Calculated properties

| compound | symmetry | system | measured | functional | result |
|---|---|---|---|---|---|
| Ca2AgIn | P4/mmm | - | - | OFR2 | calculated band-gap energy 0.0 eV |
| wurtzite mercury sulfide | - | - | HgS (F-43m): volume 25.05 Å³/atom (diffraction) | vdW-DF-C09 | volume per atom 26 Å³/atom |
| MoCu4 | I4/m | same cell size and shape as MoNi4 | - | r2SCAN | (ρλ)_c 10.15 10⁻¹⁶ Ω m² |
| TiGe3O8 | C2/m | on the lattice of SnGe3O8 | - | HSE06+BSE | binding energy E_b of the lowest-energy direct exciton 0.675 eV; n_BSE(589 nm) 2.200 |
| TiZrGe | Ima2 | same cell size and shape as TiNbGe | - | r²SCAN+D3(BJ) | DOS within ~0.2 eV of E_F 0.461 states/eV per atom |
| MoCu2Al | P63/mmc | - | - | PBEsol | bulk elastic modulus 172 GPa |
| TaNbCuAl3 | R3m | uniaxial ε_[1-100] = +2%, ε_⊥ = 0 | - | mBJ | calculated band-gap energy 0.0 eV |
| CuAl2SbSe2 | I-4m2 | same cell size and shape as CuAl2AsSe2 | - | TASK | calculated band-gap energy 1.4 eV |